* FeIr6Cu (P4/mmm), -3.6% uniaxial strain along [110]: GGA-PBEsol volume per atom 13 Å³/atom
* K2NiF4-type dicalcium silicate, at 16 GPa: GGA-PBEsol volume per atom 10 Å³/atom [expt.: Ca2SiO4 (P21/c) at ambient pressure: volume 12.32 Å³/atom (diffraction)]
* CsHgScF₆ (P312, #149): r²SCAN volume per atom 21 Å³/atom
* C₁₄H₆Mn₂O₆ (P-1, #2): r2SCAN+rVV10 volume per atom 11 Å³/atom [expt.: volume 12.14 Å³/atom (150 K, diffraction)]
* Cd₂Be₄Se₃S₃ (P1, #1): PET-OMAD-S (machine-learned potential) volume per atom 18 Å³/atom
* IrCu₁₁ (C2/m, #12): PET-OMat-S (machine-learned potential) volume per atom 12 Å³/atom
* SnGe2SeTe2 (Cm), +0.75% uniaxial strain along [010]: r²SCAN volume per atom 28 Å³/atom
* W₅RuNi₂ (P-4m2, #115): r2SCAN+rVV10 volume per atom 14 Å³/atom
* FePd (iron palladium) (R-3m, #166): EAM (force field) volume per atom 13 Å³/atom
* In₅GaSb₆ (C222, #21), (010) in-plane biaxial strain of +3%: r²SCAN volume per atom 35 Å³/atom
* AgIn₅ (I4/mcm, #140), at 1 GPa: r2SCAN+D3(BJ) volume per atom 24 Å³/atom
* L12 Pt₃Ge: MS-B86bl volume per atom 15 Å³/atom
* P (R-3m), +1.2% uniaxial strain along [0001]: LDA volume per atom 22 Å³/atom [expt.: unstrained P (Cmce): volume 19.03 Å³/atom (293 K, diffraction)]
* Ba₂ZrS₂Te₂ (I4/mmm, #139), uniaxial [001] strain of -1.5%: GGA-PBEsol volume per atom 30 Å³/atom
* VSi (P2₁3, #198): GGA-PBEsol volume per atom 13 Å³/atom
* YIrInGa₄ (P4/mmm, #123): GGA-PBEsol volume per atom 19 Å³/atom
* La3Ru2Ge3 (C2/m): GGA-PBEsol volume per atom 22 Å³/atom
* AgBC4N4 (P-43m), +1.6% uniaxial strain along [001]: GGA-PBEsol volume per atom 18 Å³/atom
* Gd₂Ni₂In (P4/mbm, #127): r²SCAN volume per atom 20 Å³/atom
* Co₆AgCu (C2/m, #12): HSE (remark: doubtful: the cell isn't fully relaxed) volume per atom 13 Å³/atom
* Fe₂Co (P-3m1, #164), (0001) in-plane biaxial strain of -2.4%: MACE-MPA-0 (machine-learned potential) volume per atom 11 Å³/atom
* C6Cl4O2 (P21/c), +3% biaxial strain in the (001) plane: rVV10 volume per atom 17 Å³/atom [expt.: unstrained C6Cl4O2 (P21/c): volume 16.71 Å³/atom (123 K, diffraction)]
* Pt₅Sn₂ (P4/mmm, #123), uniaxial [110] strain of +1%: PET-OMat-S (machine-learned potential) volume per atom 18 Å³/atom
* YNiIn (P-62m, #189): r²SCAN volume per atom 20 Å³/atom
* Cs₂SrF₄ (I4/mmm, #139): SevenNet-l3i5 (machine-learned potential) volume per atom 25 Å³/atom
* Nb2GaC (R-3m): PET-MAD-S 1.6 (machine-learned potential) volume per atom 15 Å³/atom
* C26H10N4 (P-1), at 4 GPa: r2SCAN+D3(BJ) volume per atom 9 Å³/atom [expt.: C26H10N4 (P-1) at ambient pressure: volume 12.45 Å³/atom (100 K, diffraction)]
* Fe3CoPdMn (P3m1), at 10 GPa: MACE-MPA-0 (machine-learned potential) volume per atom 12 Å³/atom
* MgV₅O₁₂ (C2, #5): r²SCAN volume per atom 13 Å³/atom
* K₂TlBr₃ (Immm, #71): PET-OMat-S (machine-learned potential) volume per atom 38 Å³/atom
* KB₆ (potassium hexaboride) (Pm-3m, #221): PET-OMAD-S (machine-learned potential) volume per atom 11 Å³/atom
* Ta₂Mn₃Al (P4/mmm, #123), (110) in-plane biaxial strain of -2.4%: rMS-RPBEl volume per atom 13 Å³/atom